Simulation summary

* K3Cu3As2 in R-3m, rhombohedral, -3% biaxial strain in the (0001) plane: r2SCAN strain normal to the (0001) plane 2.255 %
* ordered Cd0.75Hg0.25Te in P-43m, cubic, +1% biaxial strain in the (001) plane: PET-OMat-S+D3(BJ) (machine-learned potential) energy relative to the unstrained cell 0.611 meV/atom, mean in-plane stress, positive in tension 0.296 GPa
* La2PtSi6 in Amm2: PBE density of states within about 0.2 eV of the Fermi level 0.338 states/eV per atom
* Ag2ZnSnTe4 in I-42m, tetragonal, -1.5% uniaxial strain along [001]: PBE volume 33.5 Å³ per atom
* CsVO2F2 in Pnma: r2SCAN calculated gap between filled and empty bands at the mesh's k-points, which can be wider than the band gap (0 if under 0.1 eV) 3.63 eV
* Al6PAs2Sb3 in P3m1, +1.5% biaxial strain in the (0001) plane: PBEsol lowest optical phonon at the zone centre (negative if imaginary) 35.94 cm⁻¹
* Pb3Si5 in P1, triclinic, on the lattice of Sn3Si5: r²SCAN+rVV10 density of states within about 0.2 eV of the Fermi level 0.428 states/eV per atom
* ordered CrSe0.5Te0.5 in Pmn21, orthorhombic: MACE-MPA-0 (machine-learned potential) volume 21.4 Å³ per atom
* Ga2SbPAs2 in I-4m2: PBEsol density of states within about 0.2 eV of the Fermi level 0.436 states/eV per atom
* ordered ScTa0.5Nb0.5O4 in P2, monoclinic: LDA (remark: doubtful: it includes the strain energy of another functional's geometry) formation energy -3.53 eV per atom
* Mg2TiGeO6 in R3, rhombohedral: SevenNet-0 (machine-learned potential) volume 10.3 Å³ per atom
* In2BSb3 in I-4m2, tetragonal: LDA lowest optical phonon at the zone centre (negative if imaginary) 33.98 cm⁻¹
* zinc-blende InP in F-43m, cubic: HSE03 calculated smallest direct gap 1.319 eV; vs measured: band gap 1.34 eV (298 K)
* K2InAs in P63/mmc, hexagonal: PBEsol formation energy -0.20 eV per atom
* Bi2ScFeO6 in Cm: PBE volume 14.8 Å³ per atom
* bcc Mo, at 10 GPa: spline MEAM (force field) volume 15.3 Å³ per atom; vs measured: Mo (Im-3m) at ambient pressure: volume 15.58 Å³/atom (diffraction)